DFT results

Ga₃As₂PO₁₂ (C2) | GGA-PBEsol | modulus of rigidity (Hill average) 22.35 GPa | Young's modulus E in the Hill approximation 55.26 GPa | maximum zone-centre vibrational frequency of the computational cell 1113 cm^-1 | excess enthalpy over a mechanical mixture of P3121 GaPO₄ and P3121 GaAsO₄ 1.157 meV atom⁻¹ | VRH Poisson's ratio 0.236 | v_L (polycrystal) 4.043 km s⁻¹
CoN (F-43m), (110) slab, 6.0 Å film | PW91 (remark: doubtful: it includes the strain energy of another functional's geometry) | E_surf 1.26 J/m^2
ordered Cd₀.₈Zn₀.₂S₀.₆Se₀.₄ (Cm) | HSE | calculated largest gap near E_F 1.592 eV | calculated occupied-unoccupied gap 1.592 eV
YLaO₃ (P2₁/m), neutral vacant O site (Vac_O) (next to 3 La and 1 Y), 30-atom cell, from the pure elements | RPBE (remark: doubtful: it includes the strain energy of another functional's geometry) | formation enthalpy 6.29 eV
2H-TaS2 (P63/mmc), sheet, 3 layers | r2SCAN+rVV10 | N(E) within ~0.2 eV of E_F 0.755 states/eV per atom
corundum-type Ga₂O₃, (0001) slab, 6.7 Å film | rSCAN | ionization potential (IP) 7.70 eV
HfVS4 (C2/m), sheet, 2 layers | PBE+D3(BJ) | net spin moment 0.17 μ_B/atom
ZrMgO₃ (R3c), (11-20) slab, 8.0 Å film | GGA-PBE | mean nearest-neighbour (NN) spacing 2.008 angstrom | film thickness (nucleus to nucleus) 7.255 angstrom | smallest interatomic separation 1.890 angstrom
ordered Al₀.₇₅Ga₀.₂₅P (Cm), (010) slab, 3.9 Å film | GGA-PBE | ionization potential (IP) 5.94 eV
Ca₂NCl (R-3m), (11-20) slab, 10.9 Å film | r2SCAN+D3(BJ)-ATM | ionization potential (IP) 3.01 eV
MoPt2-type Pt₂V, (001) slab, 12.6 Å film | r²SCAN | N(E) within ~0.2 eV of E_F 1.119 states/eV per atom
tetragonal YOCl | PBE0@PBE | calculated smallest direct gap 7.459 eV
ordered In₀.₆Ga₀.₄P₀.₄As₀.₆ (R3m) | MACE-MPA-0+D3(BJ) (machine-learned potential) | bulk elastic modulus 63 GPa
Sn4S7Se (P3m1), Cl substituting for S (site 7 of 7), 1 in 21 | PBE+D3(BJ) | cell length a 3.701 angstrom | lattice constant c 23.39 angstrom | ⟨d_NN⟩ (dopant site, 3-fold coordination) 2.776 angstrom | per-atom volume change ΔV/V_0 1.077 %
ordered In₀.₄Ga₀.₄Al₀.₂P (R3m), (11-20) slab, 7.9 Å film | DFT-LDA (remark: doubtful: it includes the strain energy of another functional's geometry) | E_surf 0.84 J/m^2
AlCuTe₂ (P3m1) | PBE+D4 | calculated occupied-unoccupied gap 0.000 eV
Al₆ZnPd (Pmmm), Au on the Pd site (Au_Pd), 25% Au | GGA-PBEsol | N(E) within ~0.4 eV of E_F 0.339 states/eV per atom
Ti₂LaKO₆ (P4/mmm), Ba on the K site (Ba_K), 1 in 4 | r²SCAN | calculated largest gap near E_F 2.442 eV | calculated occupied-unoccupied gap 0.000 eV
PbCa₂O₄ (Pbam), (010) slab, 5.0 Å film | GGA-PBE | mean nearest-neighbour (NN) spacing 2.194 angstrom | film thickness (nucleus to nucleus) 3.689 angstrom | smallest interatomic separation 2.155 angstrom
BiInSe2Te (R3m), sheet, 1 layer | PBE+D3(BJ) (remark: doubtful) | electron affinity (EA) 4.82 eV
L12 PtFe₃ (Pm-3m) | r²SCAN | N(E) within ~0.2 eV of E_F 0.960 states/eV per atom | average electron speed at the Fermi level 3.083 10⁵ m/s | spin polarisation near the Fermi level -78.84 % | maximum spin magnetic moment on a single atom 3.042 Bohr magnetons [measured: ordered moment = 2.7 μB (for Fe)]
rock-salt CaSe (Fm-3m), (110) slab, 12.5 Å film | DFT-LDA | electron affinity (EA) 2.82 eV [measured: CaSe (Fm-3m): electron affinity = 2.32 eV (temperature dependence of conductivity and thermionic emission)]
ordered NbAs₀.₅P₀.₅ (Imm2) | WC (remark: doubtful) | N(E) within ~0.2 eV of E_F 0.177 states/eV per atom | average electron speed at the Fermi level 3.105 10⁵ m/s
Sn2GePb (P3m1), (11-20) surface, 4.6 Å film | PET-OMat-S (machine-learned potential) | E_surf 0.40 J/m^2
As2Se2S, sheet | r²SCAN (remark: doubtful: it includes the strain energy of another functional's geometry) | formation energy per atom -0.12 eV/atom
rucklidgeite (Bi₂PbTe₄) (R-3m), 2D slab, 1 layer | optB86b-vdW | CBM effective mass 0.10 m0
Ta4WC5 (Immm), (010) surface, 8.8 Å film | GGA-PBEsol | mean nearest-neighbour (NN) spacing 2.115 angstrom | film thickness (nucleus to nucleus) 6.768 angstrom | smallest interatomic separation 1.977 angstrom
ordered PtSSe₀.₅Te₀.₅ (P3m1), neutral Pt antisite on the Se site (Pt_Se), 24-atom cell | rev-vdW-DF2 | N(E) within ~0.4 eV of E_F 0.241 states/eV per atom
Al2PAs (R3m) | HSE06@PBE | calculated largest gap near E_F 2.046 eV | calculated occupied-unoccupied gap 2.046 eV
Zn₃SSeTe (P3m1) | GGA-PBEsol | cell length a 4.028 angstrom | lattice constant c 9.870 angstrom
SnTiS₃Se (P3m1), P on the Se site (P_Se), 1 in 4 | DFT-LDA (remark: doubtful: it includes the strain energy of another functional's geometry) | substitution energy E_sub 1.68 eV
Nb₂Ta₂CN₃ (C2/m), (010) slab, 4.5 Å film | GGA-PBEsol | E_surf 3.06 J/m^2